First-principles data

Within MS2, Li$_{2}$YAg (space group F$\bar{4}$3m) is found to have a mean atomic volume of 21 Å³/atom.
Rb2ZrI6 (space group Fm-3m) was studied in PET-OMat-S (machine-learned potential), where its polycrystalline longitudinal sound velocity equals 1.944 km/s, its transverse sound velocity v<sub>t</sub> of the polycrystalline aggregate equals 1.074 km/s and its Debye temperature from elastic constants equals 99.20 K.
trigonal ordered Fe<sub>2</sub>In<sub>0.5</sub>Ga<sub>0.5</sub> (space group P-3m1) (1/1 superlattice) was studied in PET-OMat-S (machine-learned potential), where its compression modulus equals 127 GPa.
Within DFT-r2SCAN, hexagonal Ti<sub>4</sub>GeBCP (space group P-6m2) (2/2 superlattice) is found to have a mean atomic volume of 13 Å³/atom.
Within DFT-r2SCAN, trigonal AgCuBa<sub>2</sub>Sb<sub>2</sub> (space group P-3m1) (2/2 superlattice) is found to have a modulus of rigidity (Hill average) of 29.97 GPa, a polycrystalline Young's modulus (Hill) of 73.82 GPa, a ν<sub>H</sub> of 0.232, a polycrystalline longitudinal sound velocity of 3.711 km/s, a transverse sound velocity v<sub>t</sub> of the polycrystalline aggregate of 2.194 km/s and a Debye temperature from elastic constants of 231.2 K.
Within DFT-PBEsol, trigonal ordered SrNiCuSi<sub>0.5</sub>Ge<sub>0.5</sub> (space group P3m1) (1/1 superlattice) is found to have a ΔH<sub>f</sub> of -0.4 eV atom⁻¹.
Within r²SCAN+rVV10, D023 Al<sub>3</sub>Ti is found to have a density of electronic states g(E) within roughly 0.4 eV on either side of the Fermi level of 0.328 states/eV per atom.
orthorhombic TiMgO<sub>3</sub> (space group Cmcm) was studied in DFT-HSE06, where its theoretical energy gap equals 3.6 eV. Experiment gives TiMgO3 (geikielite, R-3) a band gap of 3.7 eV.
Within r²SCAN0, triclinic Mo<sub>2</sub>MnMgO<sub>8</sub> (space group P-1) (2/2 superlattice) (remark: not the ground state) is found to have a theoretical energy gap of 3.0 eV.
rhombohedral InAgS<sub>2</sub> (space group R-3m) was studied in PET-OMat-S (machine-learned potential), where its mean atomic volume equals 20 Å³/atom. In experiments on it, the volume is 19.76 Å³/atom (diffraction).
Within DFT (LDA), tetragonal ordered Ta<sub>0.5</sub>Nb<sub>0.5</sub>Co<sub>4</sub>Cu (space group P-4m2) (1/1 superlattice) is found to have a density of electronic states g(E) within roughly 0.4 eV on either side of the Fermi level of 1.346 states/eV per atom, a spin polarization around the Fermi energy of -38.61 % and a largest on-site spin moment of 0.624 μB.
orthorhombic PtFeNb<sub>2</sub>Ta<sub>2</sub> (space group Cmme) (1/1 superlattice) was studied in DFT-HSE06, where its theoretical energy gap equals 0.0 eV.
Within DFT-r2SCAN, monoclinic Cu<sub>2</sub>LaCaSi<sub>2</sub>Ge<sub>2</sub> (space group Cm) (2/2 superlattice) is found to have a theoretical density of 5.572 g/cc, a mean NN distance of 2.580 Å, a lattice parameter along the a axis of 17.35 Å, a length of lattice vector b of 4.270 Å, a unit-cell parameter c of 8.168 Å and a conventional-cell β of 90.05 degrees.
monoclinic ScLuNAs (space group P2/m) (1/1 superlattice) was studied in OFR2 (remark: doubtful: it includes the strain energy of another functional's geometry), where its ΔH<sub>f</sub> equals -1.6 eV atom⁻¹.
tetragonal ordered TaMo<sub>0.5</sub>W<sub>0.5</sub>N (space group P4mm) (1/1 superlattice) was studied in DFT (LDA) (remark: doubtful: it includes the strain energy of another functional's geometry), where its ΔH<sub>f</sub> equals -1.0 eV atom⁻¹.
rhombohedral ScSbIn<sub>2</sub>O<sub>6</sub> (space group R3) (1/1 superlattice) was studied in DFT-r2SCAN, where its ΔH<sub>f</sub> equals -2.1 eV atom⁻¹.
CuIrAl10 (space group Pmmm) (2 + 2 superlattice) was studied in DFT-r2SCAN, where its mean atomic volume equals 15 Å³/atom.
A freestanding sheet of VSe<sub>2</sub>H (parallel-stacked bilayer, Se on top of Se) was studied in DFT-r2SCAN, where its electron affinity χ equals 4.4 eV.
Within DFT-r2SCAN, monoclinic Al<sub>3</sub>Ta<sub>4</sub>Si<sub>3</sub> (space group P2/m) (1/1 superlattice) is found to have a mean atomic volume of 16 Å³/atom.
orthorhombic ordered Al<sub>0.5</sub>Ga<sub>0.5</sub> (space group Amm2) (1/1 superlattice) was studied in r²SCAN+D3(BJ), where its density of electronic states g(E) within roughly 0.4 eV on either side of the Fermi level equals 0.367 states/eV per atom.
Within DFT-r2SCAN, CuAgAs2S2 (space group Pmc21) (1 + 1 superlattice) is found to have a mean Ag–neighbor distance (4 nearest neighbors) of 2.532 Å.
Within PBEsol+DMFT, TaRh (space group Pmma) is found to have a max. long-lived d moment (PM state) of 0.059 μB, a max. d-shell μ<sub>inst</sub> of 1.255 μB and a quasiparticle mass renormalisation of 1.034.
orthorhombic Ag<sub>4</sub>Pd (space group Immm) was studied in EAM (force field), where its Debye temperature from elastic constants equals 234.5 K.
Within DFT-HSE06, a freestanding sheet of PbAt<sub>2</sub> (two monolayers stacked with a 180° twist, astatine above deeper-lying astatine) is found to have a theoretical min. direct gap of 2.559 eV.